Calculated properties

Q: What does r²SCAN+rVV10 give for ordered SnS0.5Se1.5 [#31]?
A: The ΔHf is -0.47 eV atom⁻¹.

Task: estimate the HSE06 hybrid DFT result for Lu3BiO6 [R-3].
Answer: calculated band gap 3.80 eV

Q: What does r2SCAN meta-GGA give for SrN6 [#11] (+1% uniaxial strain parallel to [100])?
A: The cell length a is 5.357 Å, the b is 4.024 Å, the unit-cell parameter c is 9.431 Å, the density ρ is 2.838 g/cm³, the mean nearest-neighbour (NN) spacing is 1.394 Å and the shortest Sr–neighbor distance in the first coordination shell is 2.702 Å.
In experiments on unstrained SrN6 (Fddd), the density is 2.73 g/cm³.

Q: What does r2SCAN meta-GGA give for Ga3In3NSb5 [#25] (remark: doubtful)?
A: The index of refraction n for 193 nm light is 0.813.

Task: estimate the DFT (PBEsol) result for β-PbO2 (biaxially strained by +2% in the (001) plane).
Answer: mean atomic volume 14.6 Å^3/atom
As measured, unstrained PbO2 (P42/mnm) has a volume of 13.88 Å³/atom (diffraction).

Task: estimate the HSE06+D3(BJ) result for AsO [#15] (at 3 GPa).
Answer: calculated band gap 2.12 eV

Task: estimate the BLYP result for ZnNiRhTa [#119] (remark: doubtful: the average over energy may be far from the value at the Fermi level itself, and can even change the other way).
Answer: density of electronic states g(E) within roughly 0.2 eV on either side of the Fermi level 0.615 states/eV per atom and Fermi-surface average of vF 1.687 10⁵ m/s

Task: estimate the rev-vdW-DF2 result for TiZrHfSe6 [#8] (+1% uniaxial strain parallel to [100]).
Answer: density of electronic states g(E) within roughly 0.2 eV on either side of the Fermi level 0.179 states/eV per atom, strain energy Es 0.691 meV per atom and uniaxial stress (+ tensile, − compressive) 1.010 GPa